CaCuFeGe2 (I-4m2), +1.2% biaxial strain in the (001) plane
functional: PBEsol
remark: not the ground state
out-of-plane strain ε_⊥ for the (001) orientation: -1.158 %

Ir8Ag (I4/mmm)
functional: HSE06
mean atomic volume: 15 Å^3/atom

Ni2AuCuSn4 (P-3m1)
functional: LDA
density of states N(E) averaged over approximately E_F ± 0.2 eV: 0.422 states/eV per atom

MnNi2Mg3 (P4/mmm)
functional: PBEsol+SOC
remark: not the ground state
density of states N(E) averaged over approximately E_F ± 0.4 eV: 0.652 states/eV per atom
largest local magnetic moment (spin contribution): 3.581 μ_B
max. abs. orbital moment on a single atom: 0.018 μ_B

Sr6LiMgIn4 (C2/m), -1.5% uniaxial strain parallel to [100]
functional: HISS
calculated bandgap: 0.0 eV

RaSb2O6 (P-31m), (0001) in-plane biaxial strain of -1.5%
functional: HSE06
calculated bandgap: 4.9 eV

In7GaSb8 (P-4m2), -1.6% uniaxial strain parallel to [110]
functional: PBEsol
mean atomic volume: 34 Å^3/atom

ScCuAl4Ge2 (R-3m), [0001], [11-20] shear strain component = +2.4%
functional: HISS
calculated bandgap: 0.0 eV

IrPd5Si3 (I-4m2)
functional: r²SCAN+rVV10
mean atomic volume: 15 Å^3/atom

MgMnRu4Ga2 (P4/mmm)
functional: PBEsol
a-axis length: 4.214 Å
unit cell dimension c: 6.040 Å
density: 9.644 g cm⁻³
average nearest-neighbour interatomic distance: 2.574 Å
distance from magnesium to the closest atom in its first coordination shell: 2.631 Å
maximum first-shell bond length around magnesium: 2.631 Å

Al5GaN5As (P1)
functional: HSE06
mean atomic volume: 12 Å^3/atom

Li4FeP2 (Immm)
functional: LDA
lowest zone-centre optic mode frequency (negative when imaginary): 117.8 cm^-1

Rb2CrCl2Br2 (I4/mmm), treated as non-magnetic
functional: AM05
remark: doubtful: it includes the strain energy of another functional's geometry
total energy with respect to the ferromagnetically initialized calculation: 2052 meV per Cr atom

Ag2Al3 (I4/mmm), lattice parameters set to Ru2Al3 values
functional: AM05
calculated bandgap: 0.0 eV

Nb3V (Cmcm), -1% uniaxial strain parallel to [001]
functional: r2SCAN
density of states N(E) averaged over approximately E_F ± 0.2 eV: 1.456 states/eV per atom
energy relative to the unstrained structure: 0.810 meV atom⁻¹
longitudinal stress in uniaxial tension (+) or compression (−): -1.355 GPa

Ca2SnPbAsP (P4mm), (001) in-plane biaxial strain of +1%
functional: r2SCAN
mean atomic volume: 28 Å^3/atom

NbReSe4 (Pm)
functional: rVV10
calculated bandgap: 0.6 eV

BaWSe3 (Pm-3m)
functional: r²SCAN+SOC
density of states N(E) averaged over approximately E_F ± 0.2 eV: 0.521 states/eV per atom

In2Se (Pnnm)
functional: r2SCAN
density of states N(E) averaged over approximately E_F ± 0.4 eV: 0.292 states/eV per atom

C3H9ClSi (P21/m)
functional: SevenNet-0+D3(BJ) (machine-learned potential)
mean atomic volume: 10 Å^3/atom
measured: volume = 11.72 Å³/atom (157 K, diffraction)

Ga7AlTe3Se5 (P3m1), +0.75% biaxial strain in the (0001) plane
functional: MACE-MPA-0+D3(BJ) (machine-learned potential)
energy relative to the unstrained structure: 0.774 meV atom⁻¹
mean in-plane normal stress in the tension-positive convention: 0.621 GPa

Rb2NbBr2I4 (C2/m), +1% uniaxial strain parallel to [100]
functional: r2SCAN
mean atomic volume: 39 Å^3/atom

Ba3Sc4O9 (R-3), (0001) in-plane biaxial strain of -3%
functional: rev-vdW-DF2
calculated bandgap: 3.5 eV

Sn5Pb3Si2 (Imm2), (010) in-plane biaxial strain of -1.5%
functional: r2SCAN
a-axis length: 4.453 Å
length of lattice vector b: 4.621 Å
unit cell dimension c: 32.20 Å
density: 6.372 g cm⁻³
average nearest-neighbour interatomic distance: 2.736 Å
distance from silicon to the closest atom in its first coordination shell: 2.650 Å

Ce2CuRuSi2 (P-4m2), (001) in-plane biaxial strain of +1.5%
functional: PBEsol
remark: doubtful
density of states N(E) averaged over approximately E_F ± 0.2 eV: 2.396 states/eV per atom

WMo2S2Se4 (Cm), -3.6% biaxial strain in the (001) plane, other dimensions held
functional: LDA
calculated bandgap: 0.9 eV

Cs2PtBi2 (Cmcm), lattice parameters set to Cs2PtSb2 values
functional: HSE06
calculated bandgap: 0.9 eV

TiNbRu3Al3 (Pmm2)
functional: LDA
density of states N(E) averaged over approximately E_F ± 0.2 eV: 0.730 states/eV per atom

MgPd6In (P4/mmm)
functional: r²SCAN+D3(BJ)-ATM
formation enthalpy: -0.5 eV atom⁻¹

C10H10Cl2HgN6O2 (P-1), 1.5 GPa
functional: rVV10
calculated bandgap: 2.0 eV

HfZrSi2 (P4/mmm)
functional: PBEsol
mean atomic volume: 19 Å^3/atom

Ca2Y3TiO8 (Cm)
functional: PBEsol
formation enthalpy: -3.3 eV atom⁻¹